Computed values

ordered In0.2Ga0.8P [R3m]; PET-OMat-S (machine-learned potential); lowest optical phonon at the zone centre (negative if imaginary) 47.03 cm⁻¹
Li2TaSbO6 [R3]; LDA; elastic Debye temperature 607.5 K
zinc-blende Si0.5Ge0.5, -1.2% equibiaxial strain in (110); LDA; volume 20 Å³/atom
WNb2C3 [P-3m1], under 10 GPa pressure; GGA-PBE; lattice constant a 3.114 Å; lattice constant c 7.624 Å; density 10.52 g/cm³; mean distance to the nearest neighbour 2.191 Å; shortest distance from Nb to its first shell of neighbours 2.207 Å; longest distance from Nb to its first shell of neighbours 2.223 Å
VReS2Se2 [P3m1], in the unit cell of MoReS2Se2; PBE+D3(BJ); net magnetic moment 0.1 μB/atom
Ruddlesden–Popper Li2SrNb2O7 [Cmcm], +1.5% equibiaxial strain in (001); vdW-DF2; computed smallest direct gap 1.731 eV
CaH12O6Br2 [P321]; GGA-PBEsol (remark: doubtful); hole mass (harmonic mean over directions) 1.275 m_e
YGa2 [P6/mmm]; PET-MAD-S 1.6 (machine-learned potential); volume 21 Å³/atom; vs observed: volume = 21.05 Å³/atom (diffraction)